{"formula": "face-centered cubic rhodium metal", "observed": "density 12.5 g/cm³ (fcc, 298 K), a = 3.804 Å (fcc, 298 K)", "xc": "GGA-PBE", "theoretical density [g/cc]": 12.18, "mean NN distance [angstrom]": 2.708, "cell length a [angstrom]": 3.829, "average distance from Rh to its 12 nearest neighbors [angstrom]": 2.708}
{"formula": "2H-AlAuO2", "xc": "GGA-PBE", "theoretical density [g/cc]": 9.277, "mean NN distance [angstrom]": 1.988, "cell length a [angstrom]": 2.929, "unit-cell edge length c [angstrom]": 12.33, "average distance from Al to its 6 nearest neighbors [angstrom]": 1.939}
{"formula": "tetragonal ScHfN2", "sg": "P4/mmm", "case": "m/n superlattice, m = 1, n = 1", "xc": "DFT-LDA", "theoretical density [g/cc]": 9.527, "mean NN distance [angstrom]": 2.220, "cell length a [angstrom]": 3.142, "unit-cell edge length c [angstrom]": 4.439, "average distance from Sc to its 6 nearest neighbors [angstrom]": 2.221, "average distance from Hf to its 6 nearest neighbors [angstrom]": 2.221}
{"formula": "ZrTiSi2", "sg": "Pmc21", "case": "4 + 4 superlattice", "xc": "GGA-PBEsol", "theoretical density [g/cc]": 5.078, "mean NN distance [angstrom]": 2.525, "cell length a [angstrom]": 3.701, "length of lattice vector b [angstrom]": 10.24, "unit-cell edge length c [angstrom]": 6.740, "average distance from Ti to its 7 nearest neighbors [angstrom]": 2.643}
{"formula": "orthorhombic ordered PbS0.25Se0.75", "sg": "Pmm2", "xc": "rev-vdW-DF2", "theoretical density [g/cc]": 7.949, "mean NN distance [angstrom]": 3.023, "cell length a [angstrom]": 4.323, "length of lattice vector b [angstrom]": 12.26, "unit-cell edge length c [angstrom]": 4.326, "average distance from Pb to its 3 nearest neighbors [angstrom]": 3.033}
{"formula": "LiAg2Ge", "sg": "Fm-3m", "observed": "a = 6.326 Å (diffraction)", "xc": "GGA-PBEsol", "theoretical density [g/cc]": 7.843, "mean NN distance [angstrom]": 2.728, "cell length a [angstrom]": 6.300, "average distance from Ge to its 8 nearest neighbors [angstrom]": 2.728}
{"formula": "monoclinic NiCoPd2Si4", "sg": "P2_1/m", "case": "m/n superlattice, m = 2, n = 2", "xc": "GGA-PBEsol", "theoretical density [g/cc]": 7.294, "mean NN distance [angstrom]": 2.357, "cell length a [angstrom]": 6.340, "length of lattice vector b [angstrom]": 3.278, "unit-cell edge length c [angstrom]": 9.702, "angle β between the conventional lattice vectors a and c [deg]": 90.03}
{"formula": "ZrNbCN", "sg": "P4/mmm", "case": "1 + 1 superlattice", "xc": "GGA-PBE", "theoretical density [g/cc]": 7.391, "mean NN distance [angstrom]": 2.256, "cell length a [angstrom]": 3.235, "unit-cell edge length c [angstrom]": 4.511, "average distance from N to its 6 nearest neighbors [angstrom]": 2.277, "average distance from C to its 6 nearest neighbors [angstrom]": 2.277}
{"formula": "monoclinic PbSnSi2CGe3", "sg": "Pm", "case": "m/n superlattice, m = 2, n = 2", "xc": "r2SCAN meta-GGA", "theoretical density [g/cc]": 5.599, "mean NN distance [angstrom]": 2.239, "cell length a [angstrom]": 6.540, "length of lattice vector b [angstrom]": 3.968, "unit-cell edge length c [angstrom]": 14.07, "angle β between the conventional lattice vectors a and c [deg]": 96.31}
{"formula": "triclinic PtSnPd2Te4", "sg": "P-1", "case": "m/n superlattice, m = 2, n = 2", "xc": "GGA-PBEsol", "theoretical density [g/cc]": 8.972, "mean NN distance [angstrom]": 2.629, "cell length a [angstrom]": 6.889, "length of lattice vector b [angstrom]": 7.003, "unit-cell edge length c [angstrom]": 8.401, "average distance from Pt to its 6 nearest neighbors [angstrom]": 2.683}
{"formula": "trigonal NiCoAsP", "sg": "P3m1", "case": "m/n superlattice, m = 1, n = 1", "xc": "GGA-PBE", "theoretical density [g/cc]": 7.026, "mean NN distance [angstrom]": 2.346, "cell length a [angstrom]": 3.495, "unit-cell edge length c [angstrom]": 4.995, "average distance from As to its 6 nearest neighbors [angstrom]": 2.400, "average distance from P to its 6 nearest neighbors [angstrom]": 2.347}
{"formula": "Ga2AsP", "sg": "P-4m2", "case": "4 + 4 superlattice", "xc": "r2SCAN meta-GGA", "theoretical density [g/cc]": 4.746, "mean NN distance [angstrom]": 2.403, "cell length a [angstrom]": 3.931, "unit-cell edge length c [angstrom]": 22.23, "average distance from P to its 4 nearest neighbors [angstrom]": 2.379, "average distance from As to its 4 nearest neighbors [angstrom]": 2.435}